Simulation summary

Formula & Symmetry & System & lab value & Functional & Calculated band gap E_g [eV] \\
\hline
monoclinic Sc4AlGaN6 & C2/m & (010) surface, film thickness 9.2 Å & - & PBEsol & 1.05 \\
cubic rubidium auride & Pm-3m & (110) surface, film thickness 14.8 Å & - & RPBE & 0.83 \\
orthorhombic ZrTiN2I2 & Pmm2 & - & - & HSE06 & 1.26 \\
WMoS2Se2 & Cm & - & WMoS2Se2 (alloy, P63/mmc): optical gap 1.74 eV (nanostructure, UV-Vis absorbance) & HSE06@PBE & 1.33 \\
Al2O3 & R-3 & - & Al2O3 (α, R-3c): band gap 8.7 eV (single crystal) & PBEsol & 5.81 \\
monoclinic InGaAlN3 & Cm & - & - & r2SCAN+rVV10 & 1.73 \\
monoclinic ZrSnS4 & P2/m & - & - & HSE06 & 0.47 \\
alpha-molybdenum(III) chloride & - & - & - & LDA & 0.00 \\
AgAlCl4 & P-1 & - & - & HSE06@PBE & 4.53 \\
AlP & - & (110) film, about 8 Å thick & - & r2SCAN+D4 & 1.79 \\
tetragonal Sr2ZrTiO6 & I4/m & (100) surface, film thickness 11.2 Å & - & PBEsol & 3.02 \\
Ta2MoCN2 & Pm & - & - & PBE & 0.00 \\